First-principles data

| compound | space group | case | functional | remark | result | measured |
|---|---|---|---|---|---|---|
| NaSnP | P63mc | - | r2SCAN+rVV10 | - | lowest optic-mode frequency ω_opt,min -11 cm⁻¹; ω_max(Γ) with LO–TO splitting 328 cm⁻¹ | - |
| SrMg4Ga3 | P4/mmm | wavelength: 800, thickness: 10 | GGA-PBEsol | - | color coordinate b* 4; C* value in CIELAB colour space 4; flat-surface solar absorptance 39 %; luminous transmittance in daylight (10 nm film) 18 %; hyperbolic bandwidth 0.00 eV; variation of reflectance R with polarisation at 800 nm 5 points | - |
| Be2AlF7 | R-3 | - | HSE06, on the structure from r2SCAN+rVV10 | - | electronic contribution to the relative permittivity at the HSE06 level 1.72 | - |
| trimolybdenum phosphide | I-42m | - | PBEsol, at 300 K with vibrations | - | vibrationally corrected PBEsol equilibrium volume at room temperature 14.32 Å³/atom | volume = 14.46 Å³/atom (173 K, diffraction) |
| Li8Pb3 | R-3m | - | r²SCAN | - | highest Γ-point phonon frequency without LO–TO splitting 335 cm⁻¹; lowest optic-mode frequency ω_opt,min 42 cm⁻¹; RMS phonon frequency 237 cm⁻¹ | - |
| KTlO | R3m | - | HSE | - | calculated Eg (direct) 2.79 eV | - |
| KICl2 | P63/mmc | - | GGA-PBE | - | net magnetization 0.00 μ_B/atom | - |
| CaSn2N2 | P-3m1 | - | optB86b-vdW | - | enthalpy of formation -0.49 eV atom⁻¹ | - |
| PtO | P42/mmc | - | HSE | - | calculated E_gap 1.03 eV | PtO (phase not stated): band gap = 1.3 eV (anodic passive film on the metal) |
| LaOsH6 | P-1 | - | r²SCAN | - | largest atomic magnetic moment 0.29 μB; saturation magnetic polarisation Js 0.00 T; E(lowest non-FM order) − E(FM) -9 meV per magnetic atom | - |
| SrAc2O4 | I-42d | - | r²SCAN | - | density 8.61 g cm⁻³; E_hull (compound itself excluded from the hull) 75 meV/atom; cohesive energy 6.23 eV atom⁻¹ | - |
| Sr3ThAuAs3 | Pm-3m | - | r²SCAN | - | volume 30.1 Å³/atom | - |
| Zr6PdSb2 | P-62m | - | isotropic Eliashberg theory in PBEsol | - | superconducting transition temperature from isotropic Eliashberg theory 0.2 K | - |
| SrSiF6 | R-3 | - | r²SCAN | - | density 3.48 g cm⁻³; E_hull (compound itself excluded from the hull) 31 meV/atom; cohesive energy 5.25 eV atom⁻¹ | - |
| ThSbTe | P4/nmm | - | r²SCAN | - | smallest principal value of the phonon-limited resistivity tensor at room temperature 20.80 μΩ·cm | - |
| Cs3PdClF4 | Imm2 | - | r2SCAN+rVV10 | - | volume 29.1 Å³/atom | - |
| Bi3CdO5I | P21 | - | r2SCAN+D4 | - | enthalpy of formation -1.21 eV atom⁻¹ | - |
| Ba2HfO4 | Pnma | - | HSE | - | calculated E_gap 4.60 eV | - |
| Rb2ZrTe2Se | Cmc21 | - | r2SCAN+rVV10 | - | E_nonpolar − E_polar 7.9 meV/atom; polarization switching barrier 7.9 meV/atom | - |
| PdSeS | P-3m1 | - | r2SCAN+rVV10 | - | enthalpy of formation -0.27 eV atom⁻¹ | - |
| rubidium dibromoiodate | R-3m | - | HSE | - | calculated Eg (direct) 2.96 eV | - |
| KNaMgGeO4 | I-4 | - | GGA-PBEsol | - | density 3.30 g cm⁻³ | - |
| SrRu2Si2 | I4/mmm | - | anisotropic Eliashberg theory in PBEsol | - | anisotropic Eliashberg Tc 0.0 K | - |
| KInCl4 | Pnma | no spin | r²SCAN | - | volume 32.6 Å³/atom | - |
| LaHoO2Te | P4/nmm | - | r²SCAN | - | density 7.49 g cm⁻³; E_hull (compound itself excluded from the hull) 22 meV/atom | - |
| Ca2TiO4 | P42/ncm | - | r²SCAN | without LO-TO splitting | maximum zone-center phonon frequency (no LO-TO splitting) 832 cm⁻¹ | - |
| Zn3S4 | C2/c | - | r²SCAN | - | G 22.6 GPa; Young's modulus 61 GPa | - |
| Ca4Hg3Zn4F18 | P-1 | - | r2SCAN with independent particles and HSE06's gap, where absorption reaches 1 per μm | by direct transitions alone, 0.30 eV above the indirect gap | threshold energy hν for an absorption coefficient of 1 per micron 3.43 eV | - |
| GeIr2Se2S | Pc | - | r2SCAN+rVV10 | - | net magnetization 0.00 μ_B/atom | - |
| Tl4SeCl2 | I-42d | - | r²SCAN | - | high-frequency dielectric constant ε∞ (r2SCAN) 7.25 | - |
| enargite-type copper(I) tetrathiophosphate | - | - | r2SCAN+rVV10 | - | net magnetization 0.00 μ_B/atom | - |
| Nb5B3C | Cmcm | - | r²SCAN | - | E_hull (compound itself excluded from the hull) 79 meV/atom; cohesive energy 7.17 eV atom⁻¹; N(EF) 0.38 per eV per atom | - |